Computed values

Mg1 O12 V5 in C2 was studied in r2SCAN meta-GGA, where its largest spin moment on one atom equals 1.733 μB.
Ta1 W7 in P4/mmm was studied in PET-OMat-S (machine-learned potential), where its volume equals 16 Å³/atom.
Within HSE06 hybrid DFT, As1 Ba2 O1 P1 Zn2 in Cm is found to have a lattice constant a of 12.14 Å, a lattice constant b of 4.080 Å, a lattice constant c of 7.430 Å, a density of 5.634 g/cm³, a mean distance to the nearest neighbour of 2.391 Å and a β of the conventional cell of 122.3 °.
Within HSE06 hybrid DFT, La2Li3AlGe4 in P-4m2 (on the lattice of La2Li3AlSn4) is found to have a calculated band gap of 0.0 eV.
D022 Pd₃In (-1% biaxial strain in the (001) plane) was studied in r2SCAN meta-GGA, where its density of states within about 0.2 eV of the Fermi level equals 0.412 states/eV per atom, its mean Fermi velocity equals 6.502 10⁵ m/s, its energy relative to the unstrained cell equals 1.208 meV/atom and its mean in-plane stress, positive in tension equals -1.153 GPa.
Within r2SCAN meta-GGA, VSnPtTe6 in Cm is found to have a formation energy of -0.3 eV/atom.
Al6 La1 Mn1 in P4/mmm (spins alternating (110) planes) was studied in HSE06 hybrid DFT, where its calculated band gap equals 0.0 eV.
ordered Mg₀.₂₅Hg₀.₇₅Se in Fmm2 was studied in r2SCAN meta-GGA, where its lattice constant a equals 8.666 Å, its lattice constant b equals 8.668 Å, its lattice constant c equals 12.24 Å, its density equals 6.802 g/cm³ and its mean distance to the nearest neighbour equals 2.614 Å.
Nb7C2N5 in Immm (+1% biaxial strain in the (010) plane) was studied in DFT (PBEsol), where its volume equals 11 Å³/atom.
Br4 Cs2 F2 Mn1 in I4/mmm was studied in WC, where its formation energy equals -1.8 eV/atom.
Within rev-vdW-DF2, Se7 Te3 Ti2 V3 in P3m1 is found to have a volume of 22 Å³/atom.
C₁₆H₁₄IN₃Te₂ in P1 was studied in HSE06+D3(BJ), where its calculated smallest direct gap equals 3.031 eV.
Hg1 K2 Rb3 Sb2 in R3̄m was studied in r2SCAN meta-GGA, where its volume equals 42 Å³/atom.
Within HSE06 hybrid DFT, Ag1 Cl2 F4 Fr1 Sn1 in C2 (remark: doubtful) is found to have a hole mass (harmonic mean over directions) of 5.689 m_e.
Al2 O4 Pb1 in P2₁/m was studied in HSE06 hybrid DFT, where its volume equals 12 Å³/atom. In the lab, Al2 O4 Pb1 (P1) shows a volume of 14.14 Å³/atom (diffraction).
CsCuF4 in P4/mmm was studied in r2SCAN meta-GGA, where its volume equals 16 Å³/atom.